How well do first-principles methods describe LaMnO3 (R-3c)?

Volume: measured: 11.60 Å³/atom (diffraction); 11.80 Å³/atom (diffraction) | calculated: DFT-r2SCAN 11.97 Å³/atom; DFT-PBE 12.18 Å³/atom; r²SCAN+U 12.07 Å³/atom; MACE-MPA-0 (machine-learned potential) 12.53 Å³/atom; DFT-PBEsol 11.51 Å³/atom; CHGNet 0.3.0 (machine-learned potential) 12.47 Å³/atom